Calculations on defect chalcopyrite CdAl2Se4 (+0.8% biaxial strain in the (001) plane) with SevenNet-0+D3(BJ) (machine-learned potential) yield a V/N of 25 Å³ per atom. In the lab, unstrained CdAl2Se4 (I-4) shows a volume of 25.20 Å³/atom (diffraction).